Computed values

Formula, Space group, Case, measured, Theory, Remark, Highest zone-center phonon [cm⁻¹]
scandium bismuth oxide (ScBiO3), "Cc, No. 9", -, -, PET-OMAD-S (machine-learned potential), without LO-TO splitting, 646
B5Bi2As2Sb, "R3m, No. 160", "biaxial ε∥ = -1%, (0001) plane", -, r2SCAN, without LO-TO splitting, 674
palladium silicide (PdSi2), "Fm-3m, No. 225", lattice parameters set to NiSi2 values, -, r2SCAN, without LO-TO splitting, 396
Cd2Hg3SSe4, "R3m, No. 160", -, -, PBEsol, without LO-TO splitting, 251
barium strontium cadmium telluride (BaSr2CdTe4), "P2/m, No. 10", -, -, PBEsol, without LO-TO splitting, 150
BaCaZnBi2, Cmc21, +1.5% biaxial strain in the (001) plane, -, r2SCAN, without LO-TO splitting, 214
IrCuAl2 intermetallic, "P6_3mc, No. 186", -, -, MACE-MPA-0 (machine-learned potential), without LO-TO splitting, 368
zirconium ruthenium nickel silicide (ZrRuNiSi2), "I-4m2, No. 119", -, -, SevenNet-0 (machine-learned potential), without LO-TO splitting, 475
SiP, "R-3m, No. 166", at 4.5 GPa, SiP (Cmc21) at ambient pressure: highest zone-centre phonon 554 cm⁻¹ (polarised Raman), PBEsol+D3(BJ), without LO-TO splitting, 571
tantalum molybdenum nitride (Ta2MoN3), "R32, No. 155", -, -, r2SCAN, without LO-TO splitting, 580
Ga5N2As2Sb, R3m, -, -, PET-OMAD-S (machine-learned potential), without LO-TO splitting, 590
LaTi2PdAu, I4mm, on the lattice of LaTi2PdRh, -, MACE-MPA-0 (machine-learned potential), without LO-TO splitting, 224
calcium cadmium copper arsenide (Ca3Cd2Cu2As4), "P-3m1, No. 164", "biaxial ε∥ = -0.75%, (11-20) plane", -, PET-MAD-S 1.6+D3(BJ) (machine-learned potential), without LO-TO splitting, 238
AsFCl2, Cm, -, -, HSE06+D3(BJ), doubtful: it relaxed to a cell whose proportions differ from the given one's by over 8%; without LO-TO splitting, 603
Zn2Cd4SeTe5, P3m1, +3% biaxial strain in the (0001) plane, -, r2SCAN, without LO-TO splitting, 214
cadmium tin arsenide (CdSn2As2), "R-3m, No. 166", -, -, LDA, without LO-TO splitting, 180
Sr2Y2CuAgSe6, "Amm2, No. 38", -, -, MACE-MPA-0 (machine-learned potential), without LO-TO splitting, 188
Zr2InN, R-3m, -, -, SevenNet-0 (machine-learned potential), without LO-TO splitting, 416
LiBa2AgBi2 intermetallic, "P-6m2, No. 187", -, -, PET-OMAD-S+D3(BJ) (machine-learned potential), without LO-TO splitting, 345
Sc3SbSe2, Immm, at 0.5 GPa, -, HSE12s, without LO-TO splitting, 284
BaSrCa2O2Se2, "P3m1, No. 156", lattice parameters set to BaSrCa2O2S2 values, -, PBEsol, without LO-TO splitting, 573
zinc-blende InSb, "F-43m, No. 216", uniaxial strain ε = +1.2% along [110], "unstrained InSb (F-43m): highest zone-centre phonon 179.5 cm⁻¹ (300 K, THz-TDS and far-FTIR reflectivity)", PET-MAD-S 1.6 (machine-learned potential), without LO-TO splitting, 176
SrSnO3, Cmcm, -, -, r2SCAN, without LO-TO splitting, 679
NiAs-type AlP, P63/mmc, at 8 GPa, -, HSE12s, without LO-TO splitting, 497